1. Pa2Ru3Si (space group R-3m): PBEsol average volume per atom 17 Å3/atom
2. K6(CO3)2(O2) (space group C2), no spin: r2SCAN average volume per atom 17 Å3/atom
3. Be3As2 (space group P-4m2): r2SCAN average volume per atom 15 Å3/atom
4. TlGaF4 (space group I4/mcm): r2SCAN average volume per atom 15 Å3/atom
5. NaYCl4 (space group P-1): r²SCAN+rVV10 average volume per atom 24 Å3/atom
6. NaNbSe2 (space group P-6m2): r²SCAN+rVV10 average volume per atom 20 Å3/atom; vs lab value: NaNbSe2 (P63/mmc): volume 20.10 Å³/atom (diffraction)
7. CuHgO2 (space group P2_1/c): r2SCAN average volume per atom 13 Å3/atom
8. K3As7 (space group P-3): r²SCAN+rVV10 average volume per atom 34 Å3/atom
9. MgV8O9 (space group C2/m): r2SCAN average volume per atom 10 Å3/atom
10. vacancy-ordered double perovskite caesium hafnium chloride: r²SCAN+rVV10 average volume per atom 30 Å3/atom
11. AgHgSbSe2S (space group Cmc2_1): r²SCAN+rVV10 average volume per atom 26 Å3/atom
12. LiCuRu2O6 (space group Immm): r2SCAN average volume per atom 10 Å3/atom
13. NaCaGaN2 (space group Ima2): r²SCAN+rVV10 average volume per atom 14 Å3/atom
14. BaAl2Te4 (space group I422): r²SCAN+rVV10 average volume per atom 35 Å3/atom; vs lab value: BaAl2Te4 (P4/nbm): volume 34.77 Å³/atom (diffraction)
15. NaLaLu2O5 (space group Cm): r²SCAN+rVV10 average volume per atom 15 Å3/atom
16. caesium hexafluorobismuthate (space group R-3): r2SCAN average volume per atom 19 Å3/atom; vs lab value: volume 18.78 Å³/atom (diffraction)